First-principles data

Crystal	Space group	System	Theory	Remark	Result	experimental value
ScInN2	P4/mmm	at 6 GPa	SCAN	doubtful	electron effective mass 0.38 m_e	-
zinc-blende CdSe	F-43m	+2.4% biaxial strain in the (001) plane	WC	-	calculated energy gap 0.29 eV	unstrained CdSe (sphalerite, F-43m): band gap = 1.7 eV (300 K, direct)
InAl2P2As	No. 119	(001) in-plane biaxial strain of -1.5%	HSE06@PBE	-	calculated min. direct gap 2.540 eV	-
Al2PSb	No. 115	uniaxial strain ∥ [100]: +1%	PET-OMat-S (machine-learned potential)	-	atomic volume 25.3 Å³ per atom	-
RuVN2	P-6m2	-	MACE-MPA-0 (machine-learned potential)	-	bulk elastic modulus 330 GPa	-
boron nitride (BN)	No. 216	biaxially strained by -4.5% in the (001) plane, cell otherwise fixed	PBE+D3(BJ)	without LO-TO splitting	top zone-centre optical mode 1170 cm-1	unstrained BN (zinc blende (cubic), F-43m): highest zone-centre phonon = 1056 cm⁻¹ (Raman scattering)
AgSn	No. 164	with the lattice vectors of AgAl	BLYP	doubtful	near-Fermi-level density of states (DOS, window half-width ≈ 0.2 eV) 0.378 states/eV per atom; avg. Fermi velocity vF 9.936 10⁵ m/s	-
Ta2IrCu	No. 139	-	SevenNet-0 (machine-learned potential)	-	softest optical mode frequency at q = 0 (negative if unstable) 52.01 cm-1	-